Crystal  Symmetry  expt.  Method  Result
Fe₂MoO₄ (molybdenum ferrite)  #44  -  DFT-r2SCAN  calculated Eg^dir 0.11 eV
pyrite-type CdS₂  -  -  DFT-PBE  calculated Eg^dir 1.35 eV
antiperovskite Ca₃PbO  #221  -  r2SCAN+rVV10  calculated Eg^dir 0.16 eV
NaPF₆ (sodium hexafluorophosphate)  #163  -  DFT-HSE06  calculated Eg^dir 10.18 eV
CaRh₂O₄  #62  -  DFT-HSE06  calculated Eg^dir 2.77 eV
SrLaTcN₄  #14  -  DFT-HSE06  calculated Eg^dir 2.66 eV
Tl₂MnSnSe₄  #121  -  DFT-HSE06  calculated Eg^dir 1.04 eV
Tl₂TiF₆  #164  -  DFT-HSE06  calculated Eg^dir 5.79 eV; mass density 6.09 g/cm3; energy above the convex hull of competing phases -20 meV per atom
As₄O₆ (arsenic trioxide)  #161  As4O6 (cubic, Fd-3m): density 3.87 g/cm³; As4O6 (monoclinic, P21/c): band gap 4.0 eV  HSE06+D3  calculated Eg^dir 4.64 eV; mass density 3.84 g/cm3; energy above the convex hull of competing phases 49 meV per atom
erniggliite (Tl₂SnAs₂S₆)  -  band gap 1.68 eV (powder, diffuse reflectance)  DFT-HSE06  calculated Eg^dir 1.80 eV
Cs₄BiSbCl₁₂  #123  -  DFT-HSE06  calculated Eg^dir 1.47 eV
TlAuI2  I-42m  -  DFT-HSE06  calculated Eg^dir 2.04 eV